According to PET-OMat-S (machine-learned potential), Nb<sub>2</sub>Ti<sub>2</sub>HfC<sub>2</sub>N<sub>3</sub> (Imm2) has a bulk modulus of 266 GPa.

According to PET-OMat-S (machine-learned potential), Mn6MgInC2 (Fm-3m) has a formation energy of -0.06 eV per atom.

At the PBE0@PBE level, the (010) GaCsSe<sub>3</sub> surface (P2<sub>1</sub>/c) (film thickness 6.4 Å) shows a theoretical band gap of 3.77 eV. In experiments on GaCsSe3 (P21/c), the optical gap is 2.17 eV (at an unstated temperature, by diffuse reflectance, on a powder).

According to MS2, a neutral As monovacancy (next to 1 Ga and 3 In) in CuPt-ordered In<sub>0.5</sub>Ga<sub>0.5</sub>As (R3m) (28-atom cell, chemical potentials of the pure elements) (remark: doubtful: it includes the strain energy of another functional's geometry) has a formation energy of 2.30 eV.